{"compound": "Pb2SnZnTe4", "space_group": "P4/mmm", "method": "PBEsol", "ΔHf [eV/atom]": -0.2}
{"compound": "tetragonal VPt8", "space_group": "No. 139", "method": "r2SCAN", "ΔHf [eV/atom]": -0.3}
{"compound": "orthorhombic Mn4Fe3Pd", "space_group": "No. 69", "method": "PBEsol", "ΔHf [eV/atom]": 0.2}
{"compound": "ZrPd2O6", "space_group": "P-31m", "method": "LDA", "ΔHf [eV/atom]": -1.7}
{"compound": "cubic TiNbMn4", "space_group": "No. 216", "method": "r2SCAN+rVV10", "remark": "doubtful: it includes the strain energy of another functional's geometry", "ΔHf [eV/atom]": -0.1}
{"compound": "tetragonal lithium oxide (Li2O)", "space_group": "No. 136", "measured": "Li2O (anti-fluorite, Fm-3m): formation enthalpy -142.6 kcal/mol (298 K)", "method": "LDA", "ΔHf [eV/atom]": -2.1}
{"compound": "tetragonal LiZr2Mo", "space_group": "No. 123", "method": "r2SCAN", "ΔHf [eV/atom]": 0.1}
{"compound": "monoclinic Ag2ZnSnS3Te", "space_group": "No. 8", "system": "Cm configuration, 50% heteroatomic pairs", "method": "r2SCAN", "ΔHf [eV/atom]": -0.4}
{"compound": "orthorhombic LaPtSnSi", "space_group": "No. 63", "method": "HSE06", "ΔHf [eV/atom]": -1.1}
{"compound": "orthorhombic titanium monosilicide (TiSi)", "space_group": "No. 65", "measured": "TiSi (Pnma): formation enthalpy -143 kJ/mol, or -0.741 eV/atom (mass spectrometry)", "method": "SCAN+rVV10", "ΔHf [eV/atom]": -0.5}
{"compound": "tetragonal dinickel nitride (Ni2N)", "space_group": "No. 136", "method": "PET-OMat-S (machine-learned potential)", "ΔHf [eV/atom]": 0.2}
{"compound": "orthorhombic Ir4AgCu", "space_group": "No. 38", "method": "r2SCAN+rVV10", "remark": "doubtful: it includes the strain energy of another functional's geometry", "ΔHf [eV/atom]": 0.4}
{"compound": "stannite Ag2ZnSiSe4", "space_group": "No. 121", "method": "HSE06", "remark": "doubtful: it includes the strain energy of another functional's geometry", "ΔHf [eV/atom]": -0.5}
{"compound": "Pb2ZnS3", "space_group": "Amm2", "method": "PBEsol", "ΔHf [eV/atom]": -0.4}
{"compound": "monoclinic TlInP2S6", "space_group": "No. 4", "method": "PBEsol", "ΔHf [eV/atom]": -0.3}
{"compound": "SrLaZn2Si2", "space_group": "P-3m1", "method": "LAK", "remark": "doubtful: it includes the strain energy of another functional's geometry", "ΔHf [eV/atom]": -0.6}